First-principles data

According to PBEsol, As2 Ga5 In1 P3 Sb1 (space group Pm) has an average volume per atom of 23.1 Å3/atom. At the PBEsol level, a (110) film of IrCuAl2 (about 8 Å thick, with Ta for the outermost Al) shows an electronic density of states near the Fermi level (within about 0.2 eV) of 0.645 states/eV per atom. At the LDA level, Cd1 Mg2 O2 S2 Zn1 (space group Pm) shows a formation energy from the elements of -1.62 eV/atom. At the PBE level, N2 Si1 Zn1 (space group R3m) shows an average volume per atom of 10.8 Å3/atom. According to PBE, Al1 Cs3 F6 (space group Fm-3m) has a lattice constant a of 9.422 angstrom. Experimentally, it has a = 9.323 Å (diffraction). According to PBEsol, a 2D form of C1 I1 Y1 has a lattice constant a of 3.835 angstrom, a lattice parameter b of 7.174 angstrom and an out-of-plane distance between the outermost atoms of 6.908 angstrom. According to PBE, the (11-20) facet of Cd1 Hg1 S2 (space group P3m1) (d_slab = 6.3 Å) has a surface energy of 0.25 J m⁻². According to PBEsol, neutral interstitial H (H_i) in Ge1 Si2 (space group C2/m) (in the silicon-rich limit, using a cell of 36 atoms) (remark: doubtful: it includes the strain energy of another functional's geometry) has an energy of formation of 1.18 eV. At the PET-MAD-S 1.6 (machine-learned potential) level, Hg1 S1 Se1 Zn1 (space group P3m1) shows a formation energy from the elements of -0.53 eV/atom. According to MACE-MPA-0 (machine-learned potential), InGaScAlO6 (space group Cm) has an elastic Debye temperature θ_D of 532.5 K. According to PBE, Cu substituting for Pt (CuPt) (next to 3 Ni and 9 Pt) in Co3 Ni2 Pt3 (space group R3m) (16.7% Cu-doped) has a lattice constant a of 2.655 angstrom, a unit-cell parameter c of 50.44 angstrom, a ⟨d⟩ from the doped site to its 12 NNs of 2.635 angstrom and a relative change in volume per atom of -1.852 %. According to r2SCAN+D3(BJ), HfSSe (space group P21/m) has a formation energy from the elements of -1.73 eV/atom. At the r²SCAN level, the (010) facet of Ag3 Bi1 In2 O6 (space group C2/m) (d_slab = 5.1 Å) shows an electron affinity of 3.51 eV. According to PBE+D3(BJ), a 2D form of S2 Si1 (space group P21/c) (1-layer-thick film) has a calculated minimum direct band gap of 3.462 eV. At the LDA level, demicheleite-(Cl) (BiSCl) (space group Pnma) shows a calculated bandgap energy of 1.63 eV. Experimentally, it has a band gap of 1.89 eV (experimental value quoted from Springer Materials). According to PBE+D3(BJ), a sheet of AgP2BiSe6 (space group R-3) (2 layers) has an E_vac − E_VBM of 5.43 eV.